First-principles data

compound, space group, case, theory, atomic volume [A^3/atom], measured
rhombohedral CdAlAsTe, No. 160, -, DFT (PBEsol), 27.9, -
tetragonal yttrium iridium aluminum silicide YIrAl4Si2, No. 123, -, HISS+SOC, 17.5, -
monoclinic Ta2Al3 intermetallic, No. 12, -, DFT (PBEsol), 16.3, -
tetragonal Pb4S2SeTe, No. 99, +3% uniaxial strain along [100], rev-vdW-DF2, 30.8, -
rhombohedral lutetium indium gallium nitride Lu2In2GaN5, No. 166, -, SevenNet-l3i5 (machine-learned potential), 12.5, -
trigonal ordered Ga0.25Al0.75N, No. 156, at 10 GPa, DFT (LDA), 10.0, -
orthorhombic Ga3P2As, No. 21, -, DFT (PBEsol), 20.9, -
hexagonal SrAlGa4 intermetallic, No. 191, -, hybrid DFT (HSE06), 20.9, -
TiRhCuAl, F-43m, -, BLYP, 14.8, -
monoclinic SrCa3N2Br2, No. 6, -, PET-OMAD-S (machine-learned potential), 20.8, -
rhombohedral calcium zinc oxide Ca2Zn3O5, No. 160, -, DFT (LDA), 13.5, -
alpha-cristobalite SiO2, -, -, AM05, 15.5, "volume 14.27 Å³/atom (296 K, diffraction)"
rhombohedral lead molybdenum fluoride PbMoF6, No. 148, -, hybrid DFT (HSE06), 20.8, -
rhombohedral palladium nickel germanide PdNi2Ge4, No. 166, +4.5% biaxial strain in the (0001) plane, hybrid DFT (HSE06), 16.1, -
cubic ScZrIr2 intermetallic, No. 225, -, DFT (LDA), 16.5, -
hexagonal barium titanium arsenide BaTiAs2, No. 194, -, SevenNet-0 (machine-learned potential), 25.7, -